Computed values

Compound & Space group & Case & Functional & Result & experiment \\
\hline
GeP2 (germanium diphosphide) & Pbam & gap: G0W0, wavelength: 589, thickness: 500 & an independent-particle absorption spectrum (r2SCAN, shifted to G0W0's gap) & calculated offset of the absorption edge above E_g 0.30 eV; n at 589 nm 3.26; birefringence (λ = 589 nm) 0.174 & - \\
Cs3YF6 & R-3c & - & DFT-r2SCAN & density 4.17 g cm⁻³; energy relative to competing phases 9 meV atom⁻¹; cohesive energy (E_coh) 4.70 eV/atom & - \\
Co2LuGeSi & P4/nmm & - & DFT-r2SCAN & density 9.05 g cm⁻³; cohesive energy (E_coh) 5.09 eV/atom; density of states at the Fermi energy 0.43 per eV per atom & - \\
Sr(BrO3)2 (strontium bromate) & Cc & - & G0W0 with the Bethe-Salpeter equation (from r2SCAN) & calculated E_g^opt (G0W0+BSE) 5.42 eV; lowest direct exciton energy (G0W0+BSE) 5.42 eV; calculated binding energy of the exciton associated with the optical gap 2.15 eV & - \\
Fe2TiAl & P4/mmm & - & DFT-r2SCAN & density 6.04 g cm⁻³; energy relative to competing phases 48 meV atom⁻¹; density of states at the Fermi energy 0.57 per eV per atom & - \\
Ga2S3 (gallium(III) sulfide) & P2_1/c & - & r2SCAN+D4 & calculated electronic band gap 2.76 eV & Ga2S3 (monoclinic, Cc): band gap 3.05 eV (single crystal, 300 K, thermoreflectance) \\
Mo4LaN5 & P4/mmm & nonmagnetic calculation & DFT-r2SCAN & E_f -0.81 eV/atom & - \\
V3Li2O7 & C2/m & - & r2SCAN+U & mean atomic volume 10.0 Å3/atom & - \\
NASICON-type lithium iron(III) phosphate & - & - & r2SCAN+U & density 3.07 g cm⁻³; energy relative to competing phases 6 meV atom⁻¹ & - \\
Cs2Hg3Te2O10 & P-1 & - & DFT-r2SCAN & mean atomic volume 19.7 Å3/atom & - \\
Ni2YLaO6 & P2_1 & - & DFT-r2SCAN & net spin moment 0.20 Bohr magnetons per atom & - \\
Li3ScO3 & Pm-3m & - & r2SCAN+rVV10 & mean atomic volume 10.3 Å3/atom & - \\
SnMnTe5 & I-4 & - & r2SCAN+rVV10 & incompressibility 21 GPa & - \\
EuFe4P12 & Im-3 & - & DFT-r2SCAN & E_f -0.52 eV/atom & - \\
TlHg2CsAs2 & P-3m1 & - & DFT-HSE06 & calculated electronic band gap 0.00 eV & - \\
TaKSe3 & C222_1 & - & DFT-HSE06 & net spin moment 0.00 Bohr magnetons per atom & - \\
BiRa2O3I & P4/nmm & - & r2SCAN+rVV10 & density 8.02 g cm⁻³; energy relative to competing phases 35 meV atom⁻¹; cohesive energy (E_coh) 4.43 eV/atom & - \\
OsLi4O5 & P-1 & - & DFT-r2SCAN & mean atomic volume 8.7 Å3/atom & - \\
SnNaN & P6_3mc & start: HSE06 & derived from G0W0 from HSE06 & G0W0 correction to the HSE06 band gap 0.40 eV & - \\
BaK4F6 & C2/m & - & DFT-HSE06 & mean atomic volume 22.1 Å3/atom & - \\
KClO3 (potassium chlorate) & Pnma & - & DFT-PBEsol & E_f -0.83 eV/atom & KClO3 (P21/m): formation enthalpy -397.7 kJ/mol, or -0.8244 eV/atom (298.15 K, National Bureau of Standards evaluation of thermochemical measurements) \\
BiBO3 (bismuth orthoborate) & P2_13 & - & DFT-HSE06 & calculated electronic band gap 5.46 eV & - \\
Ag2Cu7Ca9 & Pmmm & - & DFT-r2SCAN & mean atomic volume 26.6 Å3/atom & - \\
bct-boron nitride & - & - & DFT-HSE06 & calculated smallest direct gap 7.34 eV & BN (hexagonal (layered), P63/mmc): smallest direct gap 6.42 eV (film, 300 K, photocurrent excitation spectroscopy) \\